Th2Ni17 (P63/mmc): theory against experiment

### Lattice constant a
| source | value | notes |
|---|---|---|
| r2SCAN | 8.297 Å | calculated |
| expt. | 8.37 Å | Th2Ni17 type |

### Lattice constant c
| source | value | notes |
|---|---|---|
| r2SCAN | 7.989 Å | calculated |
| expt. | 8.14 Å | Th2Ni17 type |
| expt. | 8.1 Å | Th2Ni17 type |

### Volume
| source | value | notes |
|---|---|---|
| r2SCAN | 12.53 Å³/atom | calculated |
| expt. | 13.00 Å³/atom | diffraction |